Calculated properties

| Crystal | Symmetry | Case | Functional | Remark | ΔEf [eV atom⁻¹] | lab value |
|---|---|---|---|---|---|---|
| PrPt | No. 62 | - | hybrid DFT (HSE06) | - | -1.22 | PrPt (Cmcm): formation enthalpy = -206.9 kJ/mol (298 K, high temperature calorimetry) |
| Cr2N | P-31m | on the r2SCAN structure | RPA | - | -0.37 | formation enthalpy = -30.8 kcal/mol (298.15 K, combustion calorimetry) |
| helvite (Be₃Mn₄Si₃O₁₂S) | - | - | B3LYP | - | -2.72 | - |
| B2 RhAl | - | - | BEEF-vdW, with its ensemble's spread | - | -1.08 | formation enthalpy = -212.7 kJ/mol (powder, direct synthesis calorimetry) |
| α-AgGaO₂ | No. 166 | - | vdW-DF3-opt2 | - | -1.37 | - |
| CsLu₇S₁₁ | No. 64 | - | rev-vdW-DF2 | - | -2.09 | - |
| claudetite I (As₂O₃) | - | - | PET-OMat (a learned potential that was trained on PBE), at its own relaxed structure and not DFT's | - | -1.19 | formation enthalpy = -313 kcal/mol for As4O6 (monoclinic, 298 K) |
| YNiGe₃ | No. 65 | - | r²SCAN+D4 | - | -0.62 | - |
| Re₂O₇ | No. 19 | - | PBE+D3 | D3 may have made this false | -1.55 | formation enthalpy = -297.5 kcal/mol (298 K) |
| Hf5Sn3 | P63/mcm | - | RPBE | - | -0.34 | - |
| orthorhombic Ba₂SiO₄ | - | - | r²SCANh | - | -3.28 | formation enthalpy = -2272.3 kJ/mol (orthorhombic, 298 K) |
| CaZn₂ | No. 74 | - | DFT-PBEsol | - | -0.28 | formation enthalpy = -22.5 kcal/mol, or -0.325 eV/atom (298 K) |
| NbCo₃ | No. 186 | - | rVV10 | - | -0.12 | NbCo3 (phase not stated): formation enthalpy = -0.153 eV/atom (298 K) |
| Cs2Hg6S7 | P42nm | - | HSEsol | - | -0.54 | - |
| L12 TmIn₃ | - | - | PET-OMat (a learned potential that was trained on PBE), at its own relaxed structure and not DFT's | - | -0.37 | - |
| TlBiS₂ | No. 166 | - | SCAN | - | -0.41 | - |
| paraelectric CsH₂PO₄ | - | - | DFT (r2SCAN) | - | -1.96 | formation enthalpy = -374 kcal/mol (298 K) |
| Mn₂ZnAs₂ | No. 164 | - | r²SCAN0 | - | -0.45 | - |
| CaC2-type LuC₂ | - | - | r²SCAN+D4 | - | -0.32 | formation enthalpy = -117 kJ/mol (298 K) |
| vacancy-ordered double perovskite Rb₂TeBr₆ | - | - | optB86b-vdW | - | -1.09 | - |
| VOCl | Pmmn | - | HSE06+D3 | - | -2.29 | formation enthalpy = -602.5 kJ/mol (298 K) |
| scacchite (MnCl₂) | - | - | vdW-DF-cx | - | -1.21 | formation enthalpy = -481.3 kJ/mol (scacchite, 298.15 K) |
| MnBr2 | P-3m1 | - | optB86b-vdW | - | -0.79 | formation enthalpy = -92 kcal/mol (298 K, from Mn(s) and liquid Br2, evaluated from literature data) |
| pyrite-type MnS₂ | - | - | PBE+D3 | - | -0.61 | formation enthalpy = -223.9 kJ/mol (298 K) |
| LiCa₃OsO₆ | No. 167 | - | RPBE | - | -2.11 | - |
| BaTe₄O₉ | No. 15 | - | DFT (r2SCAN) | - | -1.46 | - |
| Heusler Co2TiSn | Fm-3m | - | r²SCAN+rVV10 | - | -0.40 | formation enthalpy = -154 kJ/mol, or -0.398 eV/atom (powder, 298 K, high-temperature direct synthesis calorimetry) |
| tremolite Ca₂Mg₅Si₈O₂₂(OH)₂ | - | - | HSE06+D3 | - | -2.93 | formation enthalpy = -12359 kJ/mol (tremolite, 298 K) |
| ScAu₂ | No. 139 | - | revPBE | - | -0.81 | formation enthalpy = -250.2 kJ/mol (high-temperature direct synthesis calorimetry) |
| orthorhombic CuGeO3 | Pmma | - | r²SCAN+U+rVV10 | - | -1.45 | - |
| YNiSi₃ | No. 65 | - | DFT (r2SCAN) | - | -0.71 | - |
| Co2Si | Pnma | - | RPBE | - | -0.40 | formation enthalpy = -117.2 kJ/mol, or -0.4049 eV/atom (298 K) |